Simulation summary

PBEsol gives InRu<sub>3</sub>Ti<sub>4</sub> [No. 123] (remark: without LO-TO splitting) a highest optical phonon frequency at Γ of 329 cm⁻¹.

r²SCAN gives φ-In<sub>2</sub>Ag (ε<sub>biax</sub> = -3% in the (110) plane) (remark: without LO-TO splitting) a highest optical phonon frequency at Γ of 186 cm⁻¹.

PBEsol predicts that BaAu2Cu3 [P6/mmm] (remark: without LO-TO splitting) has a highest optical phonon frequency at Γ of 215 cm⁻¹.

PBEsol predicts that HfIn<sub>2</sub>MgO<sub>6</sub> [No. 146] (ε_[11-20] = -1.5%, uniaxial) (remark: without LO-TO splitting) has a highest optical phonon frequency at Γ of 659 cm⁻¹.

SevenNet-l3i5+D3(BJ) (machine-learned potential) predicts that ordered Ga<sub>0.2</sub>In<sub>0.8</sub>P<sub>0.4</sub>As<sub>0.6</sub> [No. 44] (ε<sub>biax</sub> = +3% in the (001) plane) (remark: without LO-TO splitting) has a highest optical phonon frequency at Γ of 325 cm⁻¹.

HSE06 predicts that marcasite-type ruthenium dinitride (under 6 GPa) (remark: without LO-TO splitting) has a highest optical phonon frequency at Γ of 1083 cm⁻¹.

PBEsol gives AgY<sub>2</sub>P<sub>2</sub>O [No. 12] (remark: without LO-TO splitting) a highest optical phonon frequency at Γ of 466 cm⁻¹.

PBEsol predicts that V<sub>3</sub>TaCN [No. 44] (remark: without LO-TO splitting) has a highest optical phonon frequency at Γ of 758 cm⁻¹.

r2SCAN+D3(BJ) gives NS [P21/c] (at 1.5 GPa) (remark: without LO-TO splitting) a highest optical phonon frequency at Γ of 963 cm⁻¹.

LDA predicts that ordered Na<sub>0.5</sub>Li<sub>0.5</sub>TaS<sub>2</sub> [No. 164] (remark: without LO-TO splitting) has a highest optical phonon frequency at Γ of 440 cm⁻¹.

vdW-DF2 gives La<sub>3</sub>ZnO [No. 221] (lattice parameters set to MgLa<sub>3</sub>O values) (remark: without LO-TO splitting) a highest optical phonon frequency at Γ of 292 cm⁻¹.

PET-OMat-S (machine-learned potential) gives YTlSe2 [P63/mmc] (remark: without LO-TO splitting) a highest optical phonon frequency at Γ of 218 cm⁻¹.

Experiment gives unstrained SrCO3 (Pnma) a highest zone-centre phonon of 1546 cm⁻¹ (298 K, Raman spectroscopy). PBEsol gives strontium carbonate (SrCO<sub>3</sub>) [No. 160] (ε = +2% along [1-100], all other strain components zero) (remark: without LO-TO splitting) a highest optical phonon frequency at Γ of 1422 cm⁻¹.

r²SCAN gives Ba<sub>2</sub>N<sub>2</sub>I [No. 15] (lattice parameters set to Ba<sub>2</sub>N<sub>2</sub>Br values) (remark: without LO-TO splitting) a highest optical phonon frequency at Γ of 1301 cm⁻¹.

WC gives BiLi<sub>2</sub>NaBr<sub>6</sub> [No. 146] (remark: without LO-TO splitting) a highest optical phonon frequency at Γ of 268 cm⁻¹.

r²SCAN gives ordered Mg<sub>0.2</sub>Cd<sub>0.8</sub>Se<sub>0.4</sub>Te<sub>0.6</sub> [No. 160] (remark: without LO-TO splitting) a highest optical phonon frequency at Γ of 273 cm⁻¹.

HSE06 gives Hg<sub>2</sub>Cd<sub>2</sub>Mg<sub>2</sub>TeS<sub>5</sub> [No. 5] (ε = +3% along [010], all other strain components zero) (remark: without LO-TO splitting) a highest optical phonon frequency at Γ of 327 cm⁻¹.

r²SCAN predicts that NaBC [No. 194] (ε<sub>biax</sub> = +1.5% in the (0001) plane) (remark: without LO-TO splitting) has a highest optical phonon frequency at Γ of 1005 cm⁻¹.

r²SCAN predicts that ordered AlP<sub>0.75</sub>As<sub>0.25</sub> [No. 121] (remark: without LO-TO splitting) has a highest optical phonon frequency at Γ of 434 cm⁻¹.

r²SCAN predicts that PdSrCl<sub>6</sub> [No. 148] (remark: without LO-TO splitting) has a highest optical phonon frequency at Γ of 327 cm⁻¹.

GFN1-xTB (tight binding) predicts that ordered In<sub>0.25</sub>Al<sub>0.75</sub>P<sub>0.5</sub>Sb<sub>0.25</sub>As<sub>0.25</sub> [No. 38] (remark: without LO-TO splitting) has a highest optical phonon frequency at Γ of 395 cm⁻¹.

HSE06 gives Au<sub>5</sub>Sr [No. 191] (remark: without LO-TO splitting) a highest optical phonon frequency at Γ of 170 cm⁻¹.

r²SCAN gives NiCu<sub>2</sub>SiS<sub>4</sub> [No. 121] (remark: not the ground state; doubtful: the result may have an error that comes from the set-up or the analysis; without LO-TO splitting) a highest optical phonon frequency at Γ of 480 cm⁻¹.

Experimentally, AgNCO (P21/m) has a highest zone-centre phonon of 2152 cm⁻¹ (powder, FT-IR absorption). r2SCAN+D3(BJ) predicts that AgNCO [No. 11] (remark: without LO-TO splitting) has a highest optical phonon frequency at Γ of 2245 cm⁻¹.